Simulation summary

Vanadium at the titanium position in cubic strontium titanate (space group Pm3̄m) (1 in every 8 substituted) was studied in PBE, where its unit-cell parameter a equals 3.932 Å, its average distance from the dopant site to its 6 nearest neighbors equals 1.932 Å and its volume change per atom equals -0.685 %. Within r²SCAN, P substituting for Te in Cd2SeTe (space group R3m) (14.3% P) is found to have a unit-cell parameter a of 4.433 Å, a lattice constant c of 21.99 Å, an average distance from the dopant site to its 4 nearest neighbors of 2.503 Å and a volume change per atom of -2.516 %. Within r²SCAN, Al substituting for In in Heusler ScCu2In (space group Fm-3m) (1 in 8) is found to have a unit-cell parameter a of 6.343 Å, an average distance from the dopant site to its 8 nearest neighbors of 2.623 Å and a volume change per atom of -1.207 %. trigonal WMo₂ (space group P3̄m1) (+1.2% biaxial strain in the (0001) plane ({111} of the parent cubic lattice)) was studied in PBEsol, where its unit-cell parameter a equals 4.493 Å and its lattice constant c equals 2.693 Å. rhombohedral BaSnF₆ (barium hexafluorostannate) (space group R3̄) was studied in PBEsol, where its unit-cell parameter a equals 6.192 Å and its lattice constant c equals 15.86 Å. A sheet of HfZrTaS6 was studied in PBE, where its unit-cell parameter a equals 3.551 Å, its lattice constant b equals 18.52 Å and its thickness excluding van der Waals radii equals 2.999 Å. When PbS (Fm-3m) is measured, a = 5.936 Å (galena). Within PBEsol, galena (lead sulfide) (space group Fm3̄m) is found to have a unit-cell parameter a of 5.902 Å. Within PBEsol, orthorhombic ordered Sn₀.₅Si₁.₅GeC (space group Pmm2) is found to have a unit-cell parameter a of 3.161 Å, a lattice constant b of 3.800 Å and a lattice constant c of 10.84 Å. In the lab, ZnGa2S4 (I-42m) shows a = 5.297 Å (tetragonal, powder, XRD). In the lab, ZnGa2S4 (thiogallate, I-4) shows a density of 3.8 g/cm³. ZnGa2S4 (space group I-42m) was studied in PBEsol, where its unit-cell parameter a equals 5.158 Å, its lattice constant c equals 10.66 Å, its density equals 3.899 g/cc, its average nearest-neighbor distance equals 2.296 Å and its min. internuclear distance equals 2.292 Å. In experiments on CuO (C2/c), the density is 6.515 g/cm³ (single crystal, X-ray density, X-ray diffraction). Within PBE, tetragonal CuO (cupric oxide) (space group P4₂/mmc) is found to have a unit-cell parameter a of 2.944 Å, a lattice constant c of 5.160 Å, a density of 5.907 g/cc, an average nearest-neighbor distance of 1.957 Å and a min. internuclear distance of 1.957 Å. P substituting for C in Sr2Sc2CAs2 (space group P-6m2) (1 in 4) was studied in r²SCAN, where its unit-cell parameter a equals 4.116 Å, its lattice constant c equals 12.72 Å, its average distance from the dopant site to its 3 nearest neighbors equals 2.660 Å and its volume change per atom equals 3.966 %. BeSnP2 (space group I-42d) was studied in PBEsol, where its unit-cell parameter a equals 5.372 Å, its lattice constant c equals 10.82 Å, its density equals 4.034 g/cc, its average nearest-neighbor distance equals 2.259 Å and its min. internuclear distance equals 2.174 Å. Experiment gives SrHBr (P4/nmm) a = 4.226 Å (powder, Guinier X-ray diffraction). tetragonal SrHBr (strontium hydride bromide) (space group P4/nmm) was studied in r²SCAN, where its unit-cell parameter a equals 4.228 Å and its lattice constant c equals 7.326 Å. Within r²SCAN+rVV10, rhombohedral GeBi₂Se₄ (space group R3m) is found to have a unit-cell parameter a of 4.072 Å and a lattice constant c of 39.90 Å. Magnesium at the indium position (Mg_In) (site 1 of 5) in trigonal In₅AlP₃As₃ (space group P3m1) (1 in every 15 substituted) was studied in PBEsol, where its unit-cell parameter a equals 4.173 Å, its lattice constant c equals 20.46 Å, its average distance from the dopant site to its 4 nearest neighbors equals 2.523 Å and its volume change per atom equals -0.331 %. Within PBEsol, Zr substituting for Y in YRh3B (space group R-3m) (1 in 7) is found to have a unit-cell parameter a of 5.857 Å, a lattice constant c of 7.170 Å, an average distance from the dopant site to its 12 nearest neighbors of 2.866 Å and a volume change per atom of -0.604 %. Cadmium at the yttrium position (Cd_Y) in wakefieldite (yttrium orthovanadate) (Cd doping level: 25%) was studied in PBEsol, where its unit-cell parameter a equals 7.118 Å, its lattice constant c equals 6.266 Å, its average distance from the dopant site to its 8 nearest neighbors equals 2.412 Å and its volume change per atom equals 0.634 %. Within PBEsol, wurtzite beryllium telluride (space group P6₃mc) is found to have a unit-cell parameter a of 3.952 Å and a lattice constant c of 6.527 Å. Within PBE, monoclinic ordered Hf₀.₅Zr₀.₅O₂ (space group P2₁) is found to have a unit-cell parameter a of 5.168 Å, a lattice constant b of 5.222 Å, a lattice constant c of 5.357 Å, a density of 7.775 g/cc, an average nearest-neighbor distance of 2.088 Å and a ∠(a, c) of the conventional cell of 99.60 deg. Within PBEsol, CoNi2Si6 (space group Immm) is found to have a unit-cell parameter a of 3.779 Å, a lattice constant b of 5.349 Å, a lattice constant c of 11.32 Å, a density of 5.005 g/cc, an average nearest-neighbor distance of 2.302 Å and a min. internuclear distance of 2.294 Å. Experiment gives NiO (Fm-3m) a = 4.181 Å (cubic, powder, 298 K, crystallite size 13.6 nm, X-ray diffraction) and a density of 6.8 g/cm³ (theoretical density). Within PBE, rock-salt nickel oxide (remark: not the ground state) is found to have a unit-cell parameter a of 4.213 Å, a density of 6.634 g/cc, an average nearest-neighbor distance of 2.107 Å and a min. internuclear distance of 2.107 Å. Within PBEsol, arsenic at the selenium position (As_Se) (site 1 of 2) in rhombohedral ordered PbS₀.₂₅Se₀.₇₅ (space group R3̄m) (1 in every 12 substituted) is found to have a unit-cell parameter a of 4.258 Å, a lattice constant c of 41.95 Å, an average distance from the dopant site to its 6 nearest neighbors of 2.961 Å and a volume change per atom of -0.969 %. F substituting for N (site 3 of 3) in Ti3CN2 (space group P-1) (1 in 12) was studied in r²SCAN, where its unit-cell parameter a equals 4.281 Å, its lattice constant b equals 5.244 Å, its lattice constant c equals 6.049 Å, its average distance from the dopant site to its 6 nearest neighbors equals 2.319 Å and its volume change per atom equals 1.270 %. tetragonal ordered InP₀.₂As₀.₈ (space group I4̄) was studied in PBEsol, where its unit-cell parameter a equals 9.556 Å, its lattice constant c equals 6.046 Å, its density equals 5.442 g/cc, its average nearest-neighbor distance equals 2.594 Å and its min. internuclear distance equals 2.557 Å. triclinic ordered In₀.₂₅Al₀.₂₅Ga₀.₅As₀.₇₅Sb₀.₂₅ (space group P1) was studied in PBEsol, where its unit-cell parameter a equals 4.163 Å, its lattice constant b equals 7.213 Å and its lattice constant c equals 7.220 Å. monoclinic ordered TiGe₀.₅Si₁.₅ (space group C2) was studied in PBE, where its unit-cell parameter a equals 4.875 Å, its lattice constant b equals 8.378 Å, its lattice constant c equals 4.954 Å, its density equals 4.758 g/cc, its average nearest-neighbor distance equals 2.569 Å and its ∠(a, c) of the conventional cell equals 119.4 deg. ZrSn3S8 (space group P2/m) was studied in r²SCAN+D3(BJ), where its unit-cell parameter a equals 8.629 Å, its lattice constant b equals 3.657 Å, its lattice constant c equals 8.775 Å, its density equals 4.231 g/cc, its average nearest-neighbor distance equals 2.560 Å and its ∠(a, c) of the conventional cell equals 94.08 deg. Within r²SCAN, rhombohedral AlNbN₂ (space group R3̄m) is found to have a unit-cell parameter a of 2.897 Å, a lattice constant c of 15.65 Å, a density of 6.476 g/cc, an average nearest-neighbor distance of 2.070 Å and a min. internuclear distance of 2.014 Å. CGeSi6 (space group P3m1) was studied in PBE, where its unit-cell parameter a equals 3.697 Å, its lattice constant c equals 12.35 Å, its density equals 2.876 g/cc, its average nearest-neighbor distance equals 2.210 Å and its min. internuclear distance equals 1.938 Å. Within r²SCAN, monoclinic TaAsP (space group C2/m) is found to have a unit-cell parameter a of 9.087 Å, a lattice constant b of 3.342 Å, a lattice constant c of 7.697 Å, a density of 9.288 g/cc, an average nearest-neighbor distance of 2.541 Å and a ∠(a, c) of the conventional cell of 118.7 deg. Indium at the palladium position (In_Pd) (site 4 of 4) in monoclinic Pd₇Ga₃ (space group C2/m) (In doping level: 7.14%) was studied in r²SCAN, where its unit-cell parameter a equals 13.70 Å, its lattice constant b equals 4.141 Å, its lattice constant c equals 5.448 Å, its average distance from the dopant site to its 13 nearest neighbors equals 2.855 Å and its volume change per atom equals 1.783 %. Sc2InGaO6 (space group R3) was studied in PBEsol, where its unit-cell parameter a equals 5.289 Å and its lattice constant c equals 14.15 Å.